DFT (r2SCAN) predicts that Ta$_3$Cu$_5$ (P4/mmm, No. 123) has an a-axis lattice constant of 2.767 Å, a lattice parameter c of 14.63 Å, a crystal density of 12.75 g/cm3, a mean distance to the closest neighbouring atom of 2.618 Å, a d$_{min}$(Ta–first shell) of 2.742 Å and a distance from Ta to its farthest first-shell neighbor of 2.767 Å. r2SCAN+rVV10 predicts that PbC$_2$O$_4$ (C2/c, No. 15) (+1.6% (010) biaxial strain) has an a-axis lattice constant of 10.63 Å, a lattice parameter b of 5.216 Å, a lattice parameter c of 7.828 Å, a crystal density of 5.369 g/cm3, a mean distance to the closest neighbouring atom of 1.427 Å and a d$_{min}$(O–first shell) of 1.254 Å. hybrid DFT (HSE06) gives NaAu$_3$HfTe$_4$ (P$\bar{4}$3m, No. 215) an a-axis lattice constant of 6.551 Å, a crystal density of 7.695 g/cm3, a mean distance to the closest neighbouring atom of 2.771 Å, a d$_{min}$(Te–first shell) of 2.717 Å and a distance from Te to its farthest first-shell neighbor of 2.957 Å. DFT (r2SCAN) gives ordered Cd$_2$Mn$_3$Te$_{0.5}$S$_{1.5}$Se$_3$ (Pm, No. 6) (spin-polarized, FM) an a-axis lattice constant of 7.316 Å, a lattice parameter b of 4.228 Å, a lattice parameter c of 17.31 Å, a crystal density of 4.626 g/cm3, a mean distance to the closest neighbouring atom of 2.525 Å and a conventional unit-cell parameter β of 97.96 deg. DFT (r2SCAN) predicts that PbSnHgTe$_3$ (Imm2, No. 44) has an a-axis lattice constant of 4.511 Å, a lattice parameter b of 6.317 Å, a lattice parameter c of 13.37 Å, a crystal density of 7.927 g/cm3 and a mean distance to the closest neighbouring atom of 3.122 Å. r2SCAN+D3(BJ) gives C$_{16}$H$_6$S$_6$ (C2/c, No. 15) (6 GPa) an a-axis lattice constant of 32.59 Å, a lattice parameter b of 3.477 Å, a lattice parameter c of 10.34 Å, a crystal density of 2.259 g/cm3, a mean distance to the closest neighbouring atom of 1.325 Å and a d$_{min}$(S–first shell) of 1.710 Å. In experiments on C16H6S6 (C2/c), a = 33.689, b = 3.883, c = 11.105 Å (160 K, X-ray diffraction, on the paper's own axes). DFT (r2SCAN) gives MoWCoNi$_2$Si$_4$ (C2, No. 5) an a-axis lattice constant of 6.686 Å, a lattice parameter b of 12.16 Å, a lattice parameter c of 6.688 Å, a crystal density of 7.551 g/cm3, a mean distance to the closest neighbouring atom of 2.331 Å and a conventional unit-cell parameter β of 113.1 deg. DFT-PBEsol gives Fe$_2$AlB$_2$ (Cmmm, No. 65) an a-axis lattice constant of 2.895 Å, a lattice parameter b of 11.00 Å, a lattice parameter c of 2.795 Å, a crystal density of 5.983 g/cm3 and a mean distance to the closest neighbouring atom of 1.996 Å. Experiment gives Fe2AlB2 (Cmmm) a = 2.924, b = 11.033, c = 2.87 Å (polycrystal, on the paper's own axes). DFT (r2SCAN) predicts that HfSi$_4$C$_4$Sn (Cm, No. 8) has an a-axis lattice constant of 10.26 Å, a lattice parameter b of 3.158 Å, a lattice parameter c of 8.608 Å, a crystal density of 5.451 g/cm3, a mean distance to the closest neighbouring atom of 1.935 Å and a conventional unit-cell parameter β of 90.03 deg. rVV10 gives NbVS2Se2 (P-3m1) (spins ferromagnetic) an a-axis lattice constant of 3.409 Å, a lattice parameter c of 12.10 Å, a crystal density of 4.989 g/cm3 and a mean distance to the closest neighbouring atom of 2.512 Å. DFT (r2SCAN) predicts that La$_2$AuCu (Pmc2$_1$, No. 26) has an a-axis lattice constant of 4.747 Å, a lattice parameter b of 5.796 Å, a lattice parameter c of 7.666 Å, a crystal density of 8.476 g/cm3 and a mean distance to the closest neighbouring atom of 2.951 Å. DFT (r2SCAN) gives Sc$_4$PdNi$_3$ (R$\bar{3}$m, No. 166) an a-axis lattice constant of 4.513 Å, a lattice parameter c of 22.11 Å, a crystal density of 5.906 g/cm3, a mean distance to the closest neighbouring atom of 2.710 Å, a d$_{min}$(Ni–first shell) of 2.696 Å and a distance from Ni to its farthest first-shell neighbor of 3.192 Å. DFT-PBEsol gives monoclinic PtRuNiSi3 (Pm, No. 6) an a-axis lattice constant of 4.992 Å, a lattice parameter b of 3.073 Å, a lattice parameter c of 10.08 Å, a crystal density of 9.435 g/cm3, a mean distance to the closest neighbouring atom of 2.363 Å and a conventional unit-cell parameter β of 90.03 deg. DFT (r2SCAN) predicts that Hf$_2$TiPd$_4$P$_4$ (Pm, No. 6) has an a-axis lattice constant of 6.368 Å, a lattice parameter b of 3.743 Å, a lattice parameter c of 7.424 Å, a crystal density of 8.958 g/cm3, a mean distance to the closest neighbouring atom of 2.449 Å and a conventional unit-cell parameter β of 91.12 deg. DFT (r2SCAN) gives ordered W$_{1.5}$Mo$_{1.5}$Pt (P$\bar{4}$m2, No. 115) (-2.4% (001) biaxial strain) an a-axis lattice constant of 3.874 Å, a lattice parameter c of 8.165 Å, a crystal density of 16.66 g/cm3, a mean distance to the closest neighbouring atom of 2.739 Å, a d$_{min}$(Mo–first shell) of 2.739 Å and a distance from Mo to its farthest first-shell neighbor of 2.816 Å. DFT (r2SCAN) gives Ti2V2C3 (R3m) (-1% biaxial strain in the (0001) plane) an a-axis lattice constant of 2.980 Å, a lattice parameter c of 28.64 Å, a crystal density of 5.285 g/cm3, a mean distance to the closest neighbouring atom of 2.046 Å, a d$_{min}$(Ti–first shell) of 2.064 Å and a distance from Ti to its farthest first-shell neighbor of 2.233 Å. DFT (r2SCAN) gives orthorhombic LaInO$_3$ (+2.4% (001) biaxial strain) an a-axis lattice constant of 6.100 Å, a lattice parameter b of 8.456 Å, a lattice parameter c of 5.598 Å, a crystal density of 6.940 g/cm3, a mean distance to the closest neighbouring atom of 2.219 Å and a d$_{min}$(La–first shell) of 2.371 Å. Measurements on LaInO3 (Pnma) find a = 5.94, b = 8.216, c = 5.723 Å (295 K, diffraction, on the paper's own axes). r2SCAN+D3(BJ) gives ordered In$_{0.75}$Ga$_{0.25}$Se (P3m1, No. 156) (uniaxial [11$\bar{2}$0] strain of -2.4%) an a-axis lattice constant of 3.948 Å, a lattice parameter c of 16.81 Å, a crystal density of 5.427 g/cm3, a mean distance to the closest neighbouring atom of 2.588 Å, a d$_{min}$(Se–first shell) of 2.502 Å and a distance from Se to its farthest first-shell neighbor of 2.627 Å. DFT (r2SCAN) gives LuBiO$_2$ (R$\bar{3}$m, No. 166) (uniaxial [0001] strain of +1.5%) an a-axis lattice constant of 3.424 Å, a lattice parameter c of 21.03 Å, a crystal density of 9.708 g/cm3, a mean distance to the closest neighbouring atom of 2.296 Å, a d$_{min}$(O–first shell) of 2.255 Å and a distance from O to its farthest first-shell neighbor of 2.420 Å. DFT (r2SCAN) predicts that La$_2$FeRhGe$_4$ (Amm2, No. 38) (+1.5% (010) biaxial strain) has an a-axis lattice constant of 4.244 Å, a lattice parameter b of 4.213 Å, a lattice parameter c of 18.18 Å, a crystal density of 7.430 g/cm3, a mean distance to the closest neighbouring atom of 2.643 Å and a d$_{min}$(La–first shell) of 3.243 Å. DFT (r2SCAN) predicts that NbW$_2$Mo$_3$Co$_7$ (R3m, No. 160) has an a-axis lattice constant of 4.764 Å, a lattice parameter c of 25.77 Å, a crystal density of 11.42 g/cm3, a mean distance to the closest neighbouring atom of 2.484 Å, a d$_{min}$(Mo–first shell) of 2.669 Å and a distance from Mo to its farthest first-shell neighbor of 3.048 Å. rVV10 predicts that MnGeSe4 (C2/m) (spins ferromagnetic) has an a-axis lattice constant of 12.88 Å, a lattice parameter b of 3.664 Å, a lattice parameter c of 6.464 Å, a crystal density of 5.569 g/cm3, a mean distance to the closest neighbouring atom of 2.518 Å and a conventional unit-cell parameter β of 119.9 deg. DFT (r2SCAN) gives MoAs$_2$ (C2/m, No. 12) (+1% (010) biaxial strain) an a-axis lattice constant of 9.163 Å, a lattice parameter b of 3.305 Å, a lattice parameter c of 7.822 Å, a crystal density of 7.906 g/cm3, a mean distance to the closest neighbouring atom of 2.558 Å and a d$_{min}$(Mo–first shell) of 2.587 Å. Experimentally, MoAs2 (C2/m) has a = 9.07, b = 3.3, c = 7.73 Å (powder, X-ray diffraction, on the paper's own axes). DFT (r2SCAN) gives SnGe$_5$Se$_5$Te (P2/m, No. 10) (3 GPa) an a-axis lattice constant of 6.929 Å, a lattice parameter b of 4.007 Å, a lattice parameter c of 9.804 Å, a crystal density of 6.126 g/cm3 and a mean distance to the closest neighbouring atom of 2.786 Å. DFT (r2SCAN) gives ordered Cs$_2$Sr$_{0.5}$Ca$_{0.5}$MgBi$_2$ (Fmm2, No. 42) an a-axis lattice constant of 10.66 Å, a lattice parameter b of 10.69 Å, a lattice parameter c of 18.21 Å, a crystal density of 4.942 g/cm3 and a mean distance to the closest neighbouring atom of 3.450 Å. DFT (r2SCAN) predicts that TiNiAl6 (C2/m) (at 5 GPa) has an a-axis lattice constant of 8.908 Å, a lattice parameter b of 3.859 Å, a lattice parameter c of 7.172 Å, a crystal density of 3.925 g/cm3, a mean distance to the closest neighbouring atom of 2.590 Å and a d$_{min}$(Ti–first shell) of 2.691 Å. DFT (r2SCAN) gives LaSO (Cmce, No. 64) an a-axis lattice constant of 13.25 Å, a lattice parameter b of 5.945 Å, a lattice parameter c of 5.939 Å, a crystal density of 5.309 g/cm3, a mean distance to the closest neighbouring atom of 2.289 Å and a d$_{min}$(S–first shell) of 2.093 Å. In experiments on LaSO (Cmce), a = 13.215, b = 5.943, c = 5.938 Å (diffraction, on the paper's own axes). DFT (r2SCAN) gives KReBr$_6$ (R$\bar{3}$, No. 148) (-1% (0001) biaxial strain) an a-axis lattice constant of 6.916 Å, a lattice parameter c of 19.10 Å, a crystal density of 4.438 g/cm3, a mean distance to the closest neighbouring atom of 2.589 Å, a d$_{min}$(Br–first shell) of 2.483 Å and a distance from Br to its farthest first-shell neighbor of 2.483 Å. DFT-PBEsol predicts that CoPd$_4$Ni$_2$Cu (P4mm, No. 99) has an a-axis lattice constant of 2.671 Å, a lattice parameter c of 14.28 Å, a crystal density of 10.84 g/cm3, a mean distance to the closest neighbouring atom of 2.589 Å, a d$_{min}$(Pd–first shell) of 2.581 Å and a distance from Pd to its farthest first-shell neighbor of 2.671 Å. r2SCAN+D3(BJ) predicts that Bi3Se4 (R-3m) (+1% uniaxial strain along [0001]) has an a-axis lattice constant of 4.313 Å, a lattice parameter c of 38.14 Å, a crystal density of 7.646 g/cm3, a mean distance to the closest neighbouring atom of 2.903 Å, a d$_{min}$(Se–first shell) of 2.849 Å and a distance from Se to its farthest first-shell neighbor of 3.175 Å. In the lab, unstrained Bi3Se4 (R-3m) shows a = 4.23, c = 40.4 Å (powder XRD). DFT (r2SCAN) predicts that Al$_3$Mo$_2$Cu (P4/mmm, No. 123) (+1% (001) biaxial strain) has an a-axis lattice constant of 3.315 Å, a lattice parameter c of 8.189 Å, a crystal density of 6.209 g/cm3, a mean distance to the closest neighbouring atom of 2.631 Å, a d$_{min}$(Mo–first shell) of 2.498 Å and a distance from Mo to its farthest first-shell neighbor of 2.845 Å. DFT-PBEsol predicts that Fe$_7$Pt$_2$Co$_5$ (P4/mmm, No. 123) (3 GPa) has an a-axis lattice constant of 2.712 Å, a lattice parameter c of 21.89 Å, a crystal density of 11.09 g/cm3, a mean distance to the closest neighbouring atom of 2.438 Å, a d$_{min}$(Pt–first shell) of 2.647 Å and a distance from Pt to its farthest first-shell neighbor of 2.712 Å.